Relaxed structures from a DFT study of Au on Be's site in BeO (P63mc)

They can include metastable forms and reference structures, such as a clean host or a free molecule. Learned potentials proposed many of the starting structures, and made any amorphous part.

A periodic cell (AuBe51O52, net moment 1 μB), relaxed in HSE06 with forces of up to 0.16 eV/Å left:
104
Lattice="6.7271 6.991 0 -2.6908 9.3213 0 4.0363 2.3303 8.741" pbc="T T T"
Be 2.731 10.88 0
Be 1.327 13.166 0
Be 4.01 13.239 0
O 0 6.21 1.649
O -1.343 8.544 1.648
O 1.338 8.546 1.65
O 1.347 3.886 1.656
O 4.029 3.871 1.659
O 2.697 6.218 1.657
O 5.367 6.212 1.657
O 4.032 8.545 1.651
O 0.004 10.866 1.656
O 2.704 10.879 1.656
O 5.387 10.886 1.651
O 4.025 13.216 1.655
O 6.725 8.545 1.934
Be 2.688 3.1 2.192
Be 1.347 5.445 2.182
Be 4.027 5.425 2.193
Be 5.337 7.746 2.249
Be 0.003 7.762 2.184
Be 2.683 7.771 2.184
Be -1.308 10.071 2.248
Be 1.357 10.093 2.182
Be 4.045 10.099 2.184
Be 6.726 10.147 2.249
Be 2.688 12.429 2.191
Be 5.379 12.44 2.184
Be 4.033 14.766 2.182
O 1.344 5.443 3.823
O 0 7.764 3.832
O 2.687 7.774 3.828
O 1.349 10.094 3.823
O 4.043 10.095 3.831
O 2.685 12.43 3.85
O 5.381 12.431 3.828
O 4.038 14.764 3.824
O 2.691 3.106 3.853
O 4.033 5.425 3.852
O 5.36 7.759 3.873
O 8.088 7.752 3.872
O 6.723 10.122 3.873
Be 1.339 3.901 4.373
Be 4.033 3.88 4.385
Be 2.679 6.224 4.355
Be 5.389 6.211 4.372
Be 1.341 8.544 4.365
Be 4.026 8.544 4.384
Be 6.727 8.547 4.383
Be 0.008 10.861 4.371
Be 2.693 10.86 4.354
Be 5.372 10.885 4.383
Be 4.046 13.213 4.353
Be 6.728 13.207 4.365
Be 5.385 15.524 4.381
O 2.67 6.241 5.984
O 5.41 6.227 5.995
O 4.035 8.536 6.024
O 9.412 8.515 5.994
O 1.334 8.55 6.01
O 6.734 8.554 6.025
O 2.691 10.84 5.984
O 5.366 10.882 6.023
O 8.047 10.895 5.997
O 4.067 13.212 5.983
O 6.736 13.21 6.011
O 5.381 15.52 6.02
O 4.035 3.883 6.12
Be 4.036 5.553 6.514
Be 9.318 10.042 6.52
Be 1.339 10.098 6.544
Be 2.79 12.368 6.509
Be 8.077 12.438 6.544
Be 4.039 14.749 6.547
Be 8.062 7.743 6.558
Be 2.673 7.79 6.556
Be 5.395 7.782 6.56
Be 4.038 10.079 6.561
Be 6.706 10.107 6.559
Be 5.406 12.433 6.556
Be 6.727 14.757 6.554
O 4.035 5.881 8.089
O 9.034 9.876 8.093
O 3.074 12.205 8.084
O 6.713 5.407 8.201
O 8.027 7.681 8.207
O 2.637 7.849 8.205
O 5.428 7.824 8.206
O 4.061 10.03 8.204
O 6.655 10.11 8.205
O 5.477 12.433 8.206
O 8.103 12.434 8.198
O 6.726 14.758 8.208
O 8.054 17.114 8.199
Au 4.038 3.885 8.643
Be 5.416 6.298 8.735
Be 4.047 8.531 8.735
Be 9.341 8.472 8.736
Be 6.733 8.562 8.737
Be 2.745 10.803 8.731
Be 5.362 10.871 8.735
Be 7.981 10.864 8.733
Be 4.133 13.175 8.735
Be 9.392 13.307 8.734

A periodic cell (AuBe51O52, charge -1), relaxed in HSE06 with forces of up to 0.10 eV/Å left:
104
Lattice="6.7271 6.991 0 -2.6908 9.3213 0 4.0363 2.3303 8.741" pbc="T T T"
Au 0.017 1.556 0.096
O -0.001 6.21 1.648
O 1.338 8.543 1.648
O 1.341 3.889 1.658
O 4.027 3.871 1.65
O 2.694 6.22 1.651
O 5.366 6.217 1.658
O -1.34 8.545 1.654
O 4.032 8.542 1.657
O 0.003 10.861 1.658
O 2.705 10.876 1.652
O 5.388 10.887 1.658
O 4.027 13.218 1.651
Be 2.679 3.095 2.179
Be 1.346 5.441 2.175
Be 4.03 5.429 2.181
Be -0.002 7.763 2.179
Be 2.687 7.773 2.179
O 6.722 8.546 2.158
Be 1.352 10.094 2.174
Be 4.052 10.094 2.18
Be 2.688 12.429 2.179
Be 5.378 12.436 2.179
Be 4.031 14.776 2.174
Be 5.351 7.756 2.277
Be -1.326 10.08 2.274
Be 6.724 10.129 2.276
O 2.682 3.099 3.833
O 1.345 5.449 3.817
O 4.028 5.426 3.83
O 0.002 7.759 3.831
O 2.68 7.775 3.826
O 1.356 10.09 3.815
O 4.047 10.092 3.832
O 2.691 12.426 3.825
O 5.379 12.439 3.825
O 4.038 14.768 3.819
O 5.324 7.741 3.916
O 8.121 7.73 3.912
O 6.719 10.163 3.916
Be 2.682 6.223 4.349
Be 6.727 8.548 4.348
Be 2.695 10.86 4.345
Be 4.041 13.217 4.345
Be 1.343 3.907 4.379
Be 4.029 3.876 4.368
Be 5.378 6.203 4.378
Be 1.34 8.543 4.363
Be 4.018 8.541 4.398
Be 0.017 10.86 4.377
Be 5.37 10.895 4.396
Be 6.728 13.205 4.363
Be 5.39 15.518 4.392
O 4.037 3.882 6.012
O 2.667 6.238 5.97
O 5.413 6.216 5.992
O 1.335 8.544 6.009
O 4.028 8.539 6.036
O 9.426 8.519 5.99
O 6.736 8.554 6.021
O 2.687 10.838 5.967
O 5.359 10.887 6.035
O 8.056 10.905 5.993
O 4.063 13.217 5.967
O 6.73 13.208 6.009
O 5.385 15.518 6.028
Be 2.64 3.079 6.519
Be 4.035 5.499 6.51
Be 1.342 10.099 6.541
Be 2.746 12.392 6.497
Be 8.08 12.438 6.541
Be 4.037 14.746 6.545
Be 2.677 7.776 6.562
Be 5.396 7.771 6.557
Be 8.071 7.757 6.553
Be 4.028 10.09 6.568
Be 6.719 10.108 6.556
Be 5.389 12.437 6.561
Be 6.727 14.755 6.557
O 4.031 5.86 8.036
O 9.057 9.893 8.047
O 3.06 12.21 8.024
O 6.72 5.412 8.193
O 8.038 7.692 8.206
O 2.64 7.835 8.208
O 5.427 7.814 8.207
O 4.055 10.034 8.21
O 6.664 10.113 8.205
O 5.465 12.438 8.21
O 8.095 12.438 8.191
O 6.728 14.758 8.207
O 8.058 17.104 8.191
Be 5.388 6.26 8.72
Be 4.045 8.528 8.731
Be 9.364 8.516 8.722
Be 6.736 8.561 8.73
Be 2.727 10.842 8.719
Be 5.364 10.873 8.73
Be 8.025 10.861 8.721
Be 4.085 13.173 8.722
Be 6.764 13.207 8.738
Be 9.415 13.267 8.723
Be 5.363 15.503 8.735
Be 8.052 15.567 8.738

A periodic cell (AuBe51O52, charge -2, net moment 1 μB), relaxed in HSE06 with forces of up to 0.14 eV/Å left:
104
Lattice="6.7271 6.991 0 -2.6908 9.3213 0 4.0363 2.3303 8.741" pbc="T T T"
Au 0.016 1.548 0.116
O 4.026 3.866 1.645
O -0.001 6.203 1.646
O 2.694 6.222 1.646
O 1.333 8.54 1.646
O 2.708 10.875 1.649
O 4.021 13.217 1.648
O 1.35 3.901 1.66
O 5.357 6.2 1.659
O -1.335 8.524 1.658
O 4.013 8.544 1.657
O 0.021 10.86 1.661
O 5.376 10.9 1.66
Be 2.675 3.091 2.174
Be 1.348 5.442 2.17
Be 4.025 5.424 2.175
Be -0.003 7.756 2.176
Be 2.681 7.772 2.175
Be 5.351 7.757 2.244
Be -1.332 10.081 2.236
Be 1.356 10.091 2.171
Be 4.054 10.092 2.179
Be 6.723 10.124 2.244
Be 2.686 12.426 2.173
Be 5.374 12.438 2.176
Be 4.028 14.776 2.17
O 6.719 8.546 2.369
O 2.678 3.093 3.826
O 4.017 5.413 3.822
O 1.347 5.458 3.812
O 0.006 7.745 3.83
O 2.667 7.774 3.824
O 1.369 10.084 3.811
O 4.049 10.091 3.831
O 2.689 12.423 3.817
O 5.37 12.45 3.823
O 4.034 14.77 3.814
O 5.265 7.708 3.918
O 8.172 7.696 3.912
O 6.715 10.225 3.919
Be 6.723 8.546 4.17
Be 2.679 6.223 4.344
Be 2.699 10.856 4.341
Be 4.036 13.223 4.34
Be 1.34 3.917 4.375
Be 4.022 3.87 4.362
Be 5.365 6.196 4.374
Be 1.337 8.538 4.361
Be 4.007 8.534 4.402
Be 0.025 10.85 4.372
Be 5.368 10.905 4.4
Be 6.727 13.2 4.362
Be 5.397 15.513 4.39
O 4.035 3.879 5.99
O 2.659 6.235 5.959
O 5.417 6.208 5.982
O 1.332 8.538 6.006
O 4.021 8.539 6.04
O 6.734 8.554 5.997
O 2.681 10.831 5.955
O 5.35 10.889 6.038
O 8.057 10.912 5.984
O 4.062 13.223 5.953
O 6.724 13.206 6.007
O 5.386 15.512 6.025
O 6.743 17.836 5.98
Be 2.641 3.078 6.516
Be 4.035 5.494 6.508
Be 5.406 7.772 6.542
Be 8.062 7.766 6.537
Be 1.34 10.096 6.536
Be 6.72 10.095 6.541
Be 2.741 12.393 6.493
Be 8.077 12.435 6.538
Be 4.035 14.746 6.54
Be 2.678 7.767 6.569
Be 4.021 10.091 6.577
Be 5.378 12.435 6.57
Be 6.724 14.753 6.556
O 4.027 5.907 8.003
O 9.011 9.866 8.012
O 3.108 12.18 7.982
O 6.726 5.413 8.184
O 8.037 7.684 8.2
O 2.629 7.834 8.211
O 5.436 7.815 8.202
O 4.048 10.019 8.215
O 6.652 10.119 8.2
O 5.468 12.444 8.214
O 8.086 12.441 8.183
O 6.727 14.756 8.205
O 8.055 17.093 8.182
Be 5.377 6.236 8.715
Be 4.047 8.516 8.722
Be 9.375 8.53 8.717
Be 6.74 8.563 8.716
Be 2.708 10.861 8.719
Be 5.355 10.873 8.723
Be 8.041 10.861 8.715
Be 4.052 13.177 8.722
Be 6.762 13.205 8.734
Be 9.421 13.241 8.724
Be 5.36 15.503 8.726
Be 8.05 15.566 8.734

A periodic cell (AuBe51O52, charge -3), relaxed in HSE06 with forces of up to 0.12 eV/Å left:
104
Lattice="6.7271 6.991 0 -2.6908 9.3213 0 4.0363 2.3303 8.741" pbc="T T T"
Be -0.04 10.847 0.001
Be 2.726 10.87 0.01
Be 1.322 13.165 0.001
Be 4.008 13.24 0.014
Au 0.057 1.592 0.12
O 5.366 10.912 1.648
O 1.374 3.914 1.657
O 4.032 3.862 1.66
O 0.001 6.2 1.661
O 2.702 6.223 1.665
O 5.364 6.201 1.672
O -1.332 8.518 1.663
O 1.337 8.538 1.66
O 4.019 8.544 1.671
O 0.033 10.861 1.681
O 2.714 10.871 1.666
O 4.022 13.217 1.667
Be 6.729 9.954 1.821
Be 2.668 3.089 2.192
Be 1.345 5.425 2.183
Be 4.03 5.423 2.188
Be -0.002 7.754 2.189
Be 2.689 7.773 2.187
Be -1.369 10.104 2.214
Be 1.356 10.09 2.183
Be 4.073 10.09 2.192
Be 2.69 12.422 2.188
Be 5.387 12.42 2.191
Be 4.035 14.778 2.183
Be 5.367 7.767 2.272
O 6.705 8.546 2.549
O 2.684 3.085 3.844
O 1.343 5.447 3.821
O 4.015 5.396 3.833
O 0.009 7.73 3.843
O 2.656 7.774 3.832
O 1.381 10.076 3.822
O 4.052 10.085 3.845
O 2.693 12.416 3.831
O 5.371 12.441 3.835
O 4.04 14.764 3.82
O 5.52 16.992 3.941
O 5.217 7.679 3.952
Be 6.725 8.591 4.144
O 6.715 10.215 4.079
Be 2.669 6.218 4.338
Be 2.708 10.842 4.348
Be 4.046 13.217 4.346
Be 1.324 3.898 4.397
Be 4.019 3.859 4.375
Be 5.368 6.19 4.381
Be 1.333 8.531 4.374
Be 4 8.527 4.422
Be 0.029 10.838 4.384
Be 5.387 10.886 4.425
Be 6.727 13.183 4.374
Be 5.406 15.511 4.404
O 2.644 6.237 5.938
O 4.044 3.873 6.005
O 5.438 6.196 5.975
O 1.332 8.533 6.022
O 2.68 10.815 5.957
O 8.084 10.915 6.022
O 4.066 13.218 5.957
O 6.721 13.196 6.024
O 5.396 15.503 6.043
O 6.751 17.832 5.998
O 4.02 8.536 6.062
O 6.739 8.534 6.063
O 5.335 10.89 6.084
Be 2.649 3.074 6.531
Be 4.037 5.512 6.483
Be 6.729 10.088 6.541
Be 2.75 12.379 6.484
Be 8.082 12.43 6.549
Be 4.042 14.74 6.546
Be 2.688 7.757 6.59
Be 5.412 7.76 6.574
Be 8.063 7.763 6.556
Be 1.342 10.09 6.551
Be 4.023 10.087 6.601
Be 5.371 12.427 6.598
Be 6.727 14.744 6.571
O 4.014 6.034 7.908
O 9.057 9.862 8.03
O 3.111 12.141 7.956
O 6.736 5.41 8.182
O 8.053 7.678 8.226
O 5.456 7.825 8.232
O 2.609 7.859 8.227
O 4.06 10.006 8.24
O 6.676 10.126 8.223
O 5.465 12.445 8.237
O 8.086 12.444 8.19
O 6.727 14.753 8.22
O 8.057 17.098 8.2
Be 5.359 6.194 8.708
Be 4.053 8.501 8.737
Be 9.379 8.526 8.735
Be 6.752 8.567 8.731
Be 2.721 10.849 8.729
Be 5.368 10.873 8.735
Be 8.079 10.861 8.728
Be 9.428 13.235 8.711

A periodic cell (AuBe51O52, charge +3), relaxed in HSE06 with forces of up to 0.32 eV/Å left:
104
Lattice="6.7271 6.991 0 -2.6908 9.3213 0 4.0363 2.3303 8.741" pbc="T T T"
Be 0.003 6.196 0.014
Be 2.65 6.223 0.007
Be 1.321 8.549 0.013
Be 2.735 10.908 0.006
Be 1.359 13.201 0.013
Be 4.033 13.226 0.012
Be 1.468 3.933 0.06
Be 5.258 6.126 0.053
Be -1.249 8.443 0.061
Be 3.809 8.602 0.064
Be 0.23 10.918 0.064
Be 5.276 10.954 0.058
O 0.004 6.213 1.649
O 2.676 6.221 1.648
O 4.046 13.228 1.638
O 1.349 3.873 1.657
O 4.036 3.889 1.696
O 5.357 6.219 1.651
O -1.333 8.545 1.653
O 6.723 8.492 1.693
O 1.335 8.555 1.657
O 4.002 8.556 1.671
O 0.027 10.881 1.671
O 2.709 10.888 1.653
O 5.379 10.876 1.654
Be 2.672 3.09 2.184
Be 1.338 5.453 2.198
Be 4.007 5.469 2.171
Be 5.296 7.743 2.235
Be 0.019 7.758 2.211
Be 2.658 7.773 2.212
Be -1.271 10.059 2.234
Be 1.374 10.093 2.208
Be 4.03 10.103 2.216
Be 6.718 10.154 2.213
Be 2.733 12.42 2.157
Be 5.394 12.446 2.197
Be 4.039 14.767 2.196
O 2.69 3.109 3.847
O 1.343 5.44 3.828
O 4.033 5.435 3.844
O 0.003 7.774 3.842
O 2.681 7.766 3.848
O 5.374 7.763 3.838
O 8.074 7.77 3.836
O 1.35 10.103 3.844
O 4.037 10.097 3.841
O 6.721 10.09 3.82
O 2.703 12.434 3.835
O 5.389 12.432 3.825
O 4.04 14.769 3.822
Be 4.043 3.878 3.926
Be 1.317 3.904 4.348
Be 4.07 13.225 4.342
Be 2.666 6.223 4.359
Be 5.402 6.213 4.358
Be 1.342 8.549 4.379
Be 4.025 8.545 4.374
Be 6.721 8.544 4.374
Be 0.003 10.857 4.36
Be 2.697 10.859 4.354
Be 5.372 10.883 4.366
Be 6.73 13.216 4.367
Be 5.389 15.531 4.372
O 2.693 6.208 6.015
O 5.389 6.194 6.01
O 4.036 8.53 6.02
O 6.714 8.543 6.021
O 9.389 8.534 6.009
O 1.348 8.573 6.042
O 2.706 10.866 6.005
O 5.366 10.886 6.013
O 8.021 10.893 5.984
O 4.083 13.223 5.983
O 6.749 13.228 6.017
O 5.381 15.536 6.019
O 4.033 3.801 6.48
Be 4.038 5.53 6.463
Be 8.038 7.742 6.539
Be 2.682 7.789 6.543
Be 5.378 7.768 6.537
Be 9.215 10.022 6.472
Be 1.341 10.126 6.524
Be 4.052 10.07 6.536
Be 6.669 10.098 6.543
Be 2.89 12.35 6.471
Be 5.438 12.437 6.541
Be 8.059 12.442 6.542
Be 4.065 14.758 6.541
Be 6.734 14.776 6.55
O 6.754 5.431 8.221
O 4.051 5.594 8.201
O 5.357 7.737 8.201
O 8.017 7.739 8.21
O 2.677 7.789 8.209
O 8.97 10.022 8.172
O 4.044 10.063 8.198
O 6.622 10.082 8.201
O 3.135 12.352 8.171
O 5.495 12.436 8.205
O 8.088 12.437 8.21
O 6.744 14.8 8.22
O 8.058 17.251 8.213
Au 4.037 3.658 8.463

A periodic cell (AuBe51O52, charge +3), relaxed in DD-RSH-CAM with forces of up to 0.12 eV/Å left:
104
Lattice="6.7271 6.991 0 -2.6908 9.3213 0 4.0363 2.3303 8.741" pbc="T T T"
Be 1.429 3.91 0.04
Be 0.012 6.185 0.025
Be 2.633 6.217 0.003
Be 1.318 8.539 0.012
Be 2.713 10.868 0.011
Be 5.349 10.857 0.044
Be 1.354 13.222 0.02
Be 5.176 6.23 0.067
Be -1.163 8.539 0.077
Be 3.799 8.622 0.065
Be 0.224 10.952 0.057
Be 4.051 12.88 0.125
O 6.723 8.429 1.637
O 4.047 13.203 1.638
O 1.345 3.864 1.652
O 4.035 3.885 1.702
O 0.006 6.205 1.661
O 2.673 6.217 1.651
O 5.334 6.211 1.654
O -1.31 8.533 1.661
O 1.335 8.55 1.661
O 3.996 8.551 1.676
O 0.03 10.879 1.67
O 2.708 10.883 1.657
O 5.386 10.86 1.653
Be 2.665 3.087 2.174
Be 1.342 5.443 2.196
Be 3.998 5.465 2.177
Be 5.303 7.736 2.23
Be 0.027 7.751 2.221
Be 2.658 7.768 2.217
Be -1.282 10.055 2.223
Be 1.367 10.088 2.208
Be 4.035 10.091 2.215
Be 6.724 10.129 2.188
Be 2.711 12.409 2.176
Be 5.42 12.425 2.214
Be 4.038 14.773 2.178
O 2.687 3.112 3.833
O 1.344 5.439 3.829
O 4.028 5.431 3.844
O 5.369 7.756 3.838
O 8.07 7.766 3.827
O 1.35 10.105 3.848
O 4.039 10.093 3.837
O 6.719 10.08 3.802
O 2.7 12.436 3.827
O 5.397 12.427 3.828
O 4.04 14.766 3.809
Be 4.036 3.88 3.928
O 0.011 7.776 3.856
O 2.677 7.765 3.862
Be 1.309 3.902 4.336
Be -0.011 10.865 4.338
Be 2.708 10.862 4.338
Be 4.077 13.228 4.334
Be 2.669 6.217 4.373
Be 5.395 6.206 4.364
Be 4.026 8.539 4.379
Be 6.716 8.539 4.366
Be 1.346 8.558 4.387
Be 5.375 10.873 4.363
Be 6.738 13.218 4.373
Be 5.388 15.533 4.368
O 2.698 6.206 6.032
O 5.382 6.184 6.021
O 4.034 8.529 6.03
O 6.709 8.541 6.019
O 9.368 8.549 5.984
O 2.727 10.88 5.983
O 5.366 10.885 6.012
O 8.006 10.9 5.969
O 4.1 13.233 5.968
O 6.755 13.239 6.023
O 5.385 15.541 6.02
O 1.35 8.623 6.089
Be 1.341 10.22 6.448
O 4.034 3.76 6.456
Be 4.039 5.522 6.527
Be 8.032 7.744 6.538
Be 5.377 7.762 6.549
Be 9.186 10.032 6.457
Be 4.055 10.066 6.538
Be 6.662 10.097 6.544
Be 2.924 12.359 6.458
Be 5.444 12.44 6.54
Be 8.059 12.446 6.545
Be 4.068 14.765 6.547
Be 2.684 7.793 6.554
Be 6.737 14.792 6.552
O 4.052 5.48 8.223
O 6.772 5.453 8.224
O 2.686 7.742 8.228
O 5.366 7.736 8.209
O 8.036 7.739 8.21
O 4.03 10.042 8.203
O 6.613 10.088 8.205
O 8.929 10.074 8.154
O 1.337 10.823 8.212
O 3.165 12.399 8.155
O 5.485 12.434 8.208
O 8.072 12.449 8.219
O 6.746 14.786 8.235
Au 4.03 3.534 8.399

A periodic cell (AuBe51O52, charge +2, net moment 1 μB), relaxed in DD-RSH-CAM with forces of up to 0.10 eV/Å left:
104
Lattice="6.7271 6.991 0 -2.6908 9.3213 0 4.0363 2.3303 8.741" pbc="T T T"
Be 1.445 3.966 0.038
Be 5.277 6.127 0.028
Be 0.008 6.208 0.006
Be 2.664 6.235 -0.001
Be -1.262 8.448 0.036
Be 1.321 8.547 0.007
Be 3.847 8.584 0.049
Be 0.191 10.899 0.043
Be 5.293 10.976 0.043
O 2.68 6.222 1.649
O 5.362 6.212 1.649
O 4.043 13.217 1.642
O 1.345 3.876 1.651
O 4.033 3.88 1.693
O 0.003 6.21 1.651
O -1.336 8.536 1.653
O 6.725 8.487 1.724
O 1.335 8.553 1.658
O 4.008 8.555 1.672
O 0.023 10.874 1.668
O 2.708 10.882 1.652
O 5.38 10.876 1.654
Be 2.732 12.414 2.148
Be 2.665 3.084 2.166
Be 1.339 5.451 2.192
Be 4.014 5.468 2.154
Be 5.316 7.742 2.23
Be 0.013 7.758 2.202
Be 2.664 7.774 2.204
Be -1.288 10.056 2.232
Be 1.368 10.093 2.202
Be 4.032 10.1 2.209
Be 6.718 10.136 2.208
Be 5.391 12.442 2.194
Be 4.038 14.758 2.187
O 2.689 3.107 3.834
O 1.344 5.437 3.827
O 4.033 5.431 3.828
O 0.002 7.769 3.84
O 2.683 7.764 3.842
O 5.372 7.76 3.842
O 8.08 7.765 3.843
O 1.35 10.1 3.842
O 4.035 10.098 3.842
O 6.724 10.093 3.824
O 2.696 12.43 3.827
O 5.385 12.43 3.829
O 4.038 14.762 3.823
Be 4.039 3.877 3.911
Be 4.06 13.218 4.349
Be 1.324 3.899 4.355
Be 2.671 6.22 4.358
Be 5.398 6.211 4.359
Be 1.342 8.545 4.374
Be 4.026 8.543 4.374
Be 6.725 8.542 4.373
Be 0.006 10.859 4.369
Be 2.692 10.86 4.363
Be 5.373 10.88 4.367
Be 6.729 13.212 4.365
Be 5.387 15.528 4.371
O 2.69 6.214 6.003
O 5.388 6.204 6.002
O 4.036 8.535 6.019
O 6.722 8.547 6.019
O 9.396 8.538 6.014
O 1.341 8.561 6.026
O 2.702 10.868 6.011
O 5.37 10.883 6.013
O 8.037 10.888 5.99
O 4.071 13.215 5.99
O 6.745 13.218 6.013
O 5.378 15.529 6.018
O 4.035 3.823 6.542
Be 4.036 5.549 6.507
Be 8.045 7.74 6.545
Be 2.677 7.794 6.545
Be 5.387 7.78 6.543
Be 9.234 10.024 6.528
Be 1.34 10.109 6.545
Be 4.05 10.073 6.546
Be 2.873 12.351 6.526
Be 5.431 12.434 6.549
Be 8.068 12.441 6.544
Be 4.052 14.755 6.543
Be 6.681 10.102 6.55
Be 6.731 14.768 6.551
O 6.739 5.43 8.218
O 4.041 5.792 8.156
O 8.024 7.721 8.211
O 2.665 7.814 8.205
O 5.39 7.782 8.201
O 8.987 9.983 8.184
O 4.05 10.053 8.202
O 6.631 10.102 8.204
O 3.117 12.31 8.184
O 5.489 12.438 8.208
O 8.094 12.44 8.209
O 6.735 14.783 8.216
O 8.059 17.161 8.209
Au 4.036 3.689 8.507
Be 6.768 13.228 8.74
Be 5.385 15.525 8.738
Be 8.063 15.572 8.738

A periodic cell (AuBe51O52, charge +1), relaxed in DD-RSH-CAM with forces of up to 0.11 eV/Å left:
104
Lattice="6.7271 6.991 0 -2.6908 9.3213 0 4.0363 2.3303 8.741" pbc="T T T"
Be 1.395 3.994 0.01
Be 5.299 6.117 0.01
Be -1.281 8.441 0.016
Be 3.915 8.538 0.016
Be 0.128 10.844 0.01
Be 5.335 11.001 0.017
O 2.692 6.226 1.65
O 2.705 10.873 1.648
O 4.032 13.215 1.649
O 1.348 3.893 1.654
O 4.03 3.872 1.688
O 0.003 6.208 1.653
O 5.371 6.208 1.655
O -1.344 8.531 1.658
O 1.337 8.547 1.653
O 4.024 8.549 1.659
O 6.727 8.546 1.748
O 0.01 10.865 1.654
O 5.377 10.891 1.66
Be 2.659 3.084 2.149
Be 4.024 5.466 2.149
Be 2.725 12.408 2.143
Be 1.345 5.453 2.189
Be 5.335 7.748 2.218
Be 0.006 7.758 2.193
Be 2.676 7.775 2.193
Be -1.305 10.063 2.218
Be 1.36 10.088 2.187
Be 4.04 10.099 2.192
Be 6.72 10.153 2.219
Be 5.384 12.443 2.192
Be 4.036 14.757 2.188
O 2.69 3.105 3.828
O 1.347 5.44 3.831
O 4.033 5.431 3.828
O 0 7.766 3.837
O 2.687 7.769 3.836
O 5.377 7.763 3.84
O 8.078 7.763 3.84
O 1.348 10.098 3.83
O 4.037 10.098 3.836
O 6.727 10.106 3.841
O 2.69 12.428 3.826
O 5.38 12.433 3.835
O 4.034 14.758 3.832
Be 4.036 3.879 3.926
Be 1.334 3.9 4.369
Be 2.674 6.225 4.364
Be 5.396 6.215 4.369
Be 1.34 8.544 4.369
Be 4.03 8.544 4.372
Be 6.729 8.547 4.375
Be 0.005 10.857 4.368
Be 2.689 10.856 4.364
Be 5.373 10.882 4.372
Be 4.05 13.214 4.364
Be 6.728 13.21 4.369
Be 5.383 15.525 4.372
O 2.683 6.233 5.999
O 5.394 6.224 6.002
O 4.037 8.537 6.016
O 9.405 8.529 6.001
O 1.334 8.557 6.015
O 6.733 8.552 6.017
O 2.692 10.858 6
O 5.372 10.878 6.016
O 8.057 10.883 6.001
O 4.054 13.203 6
O 6.741 13.209 6.015
O 5.375 15.521 6.016
O 4.035 3.885 6.578
Be 4.035 5.614 6.577
Be 8.053 7.734 6.554
Be 2.67 7.801 6.553
Be 5.397 7.792 6.554
Be 9.264 10.011 6.579
Be 1.337 10.101 6.551
Be 4.046 10.072 6.555
Be 6.698 10.105 6.555
Be 2.841 12.338 6.577
Be 5.419 12.428 6.553
Be 8.079 12.436 6.551
Be 4.037 14.748 6.551
Be 6.727 14.758 6.552
O 6.713 5.407 8.211
O 4.034 5.896 8.166
O 8.025 7.679 8.21
O 5.426 7.826 8.201
O 2.639 7.851 8.203
O 9.02 9.87 8.165
O 4.063 10.03 8.202
O 6.654 10.109 8.201
O 3.083 12.195 8.165
O 5.478 12.429 8.204
O 8.107 12.431 8.204
O 6.725 14.759 8.211
O 8.054 17.117 8.204
Au 4.039 3.886 8.538
Be 4.048 8.537 8.738
Be 6.724 8.566 8.732
Be 5.364 10.866 8.738
Be 6.768 13.205 8.732
Be 5.365 15.495 8.73
Be 8.05 15.57 8.733

A periodic cell (AuBe51O52, net moment 1 μB), relaxed in DD-RSH-CAM with forces of up to 0.15 eV/Å left:
104
Lattice="6.7271 6.991 0 -2.6908 9.3213 0 4.0363 2.3303 8.741" pbc="T T T"
Be 1.327 13.166 0
O 1.346 3.887 1.658
O 4.029 3.872 1.661
O 0 6.21 1.652
O 2.696 6.219 1.658
O 5.366 6.213 1.659
O -1.344 8.543 1.651
O 1.338 8.545 1.651
O 4.032 8.544 1.652
O 0.004 10.867 1.658
O 2.703 10.878 1.657
O 5.386 10.886 1.653
O 4.025 13.215 1.656
O 6.726 8.545 1.92
Be 2.689 3.101 2.189
Be 1.347 5.444 2.183
Be 4.028 5.426 2.192
Be 5.34 7.749 2.248
Be 0.001 7.762 2.183
Be 2.684 7.772 2.184
Be -1.31 10.073 2.248
Be 1.355 10.094 2.182
Be 4.044 10.099 2.183
Be 6.725 10.144 2.249
Be 2.688 12.429 2.19
Be 5.378 12.438 2.183
Be 4.031 14.765 2.18
O 1.344 5.444 3.825
O 0 7.764 3.831
O 2.686 7.773 3.829
O 1.349 10.092 3.824
O 4.043 10.094 3.832
O 2.684 12.43 3.85
O 5.382 12.432 3.828
O 4.039 14.764 3.825
O 2.692 3.106 3.853
O 4.032 5.425 3.852
O 5.36 7.758 3.871
O 8.089 7.751 3.87
O 6.723 10.123 3.871
Be 1.339 3.9 4.372
Be 4.034 3.88 4.383
Be 2.68 6.224 4.356
Be 5.388 6.21 4.371
Be 1.341 8.544 4.364
Be 4.026 8.543 4.383
Be 6.728 8.548 4.38
Be 0.008 10.862 4.371
Be 2.692 10.86 4.354
Be 5.372 10.886 4.382
Be 4.045 13.212 4.353
Be 6.728 13.207 4.364
Be 5.386 15.523 4.379
O 2.67 6.24 5.985
O 5.41 6.227 5.995
O 1.335 8.548 6.01
O 4.035 8.537 6.025
O 9.411 8.517 5.994
O 6.733 8.554 6.022
O 2.691 10.841 5.985
O 5.366 10.88 6.024
O 8.047 10.895 5.996
O 4.066 13.212 5.984
O 6.734 13.21 6.01
O 5.382 15.521 6.019
O 4.036 3.883 6.125
Be 4.036 5.556 6.52
Be 9.316 10.041 6.523
Be 1.338 10.096 6.543
Be 2.793 12.366 6.515
Be 8.075 12.44 6.544
Be 4.041 14.749 6.547
Be 8.062 7.743 6.557
Be 2.673 7.79 6.557
Be 5.396 7.781 6.559
Be 4.037 10.079 6.56
Be 6.706 10.107 6.558
Be 5.406 12.433 6.556
Be 6.727 14.757 6.555
O 4.037 5.874 8.092
O 9.039 9.881 8.094
O 3.067 12.207 8.087
O 6.715 5.408 8.199
O 8.029 7.681 8.209
O 2.637 7.847 8.207
O 5.432 7.823 8.208
O 4.059 10.026 8.206
O 6.653 10.113 8.206
O 5.476 12.435 8.209
O 8.102 12.435 8.196
O 6.726 14.759 8.208
O 8.053 17.113 8.197
Au 4.039 3.886 8.643
Be 5.412 6.299 8.732
Be 4.048 8.53 8.736
Be 9.338 8.477 8.733
Be 6.734 8.563 8.738
Be 2.748 10.805 8.729
Be 5.361 10.871 8.736
Be 7.982 10.859 8.731
Be 4.131 13.171 8.732
Be 6.769 13.21 8.74
Be 9.397 13.307 8.731
Be 8.047 15.57 8.74
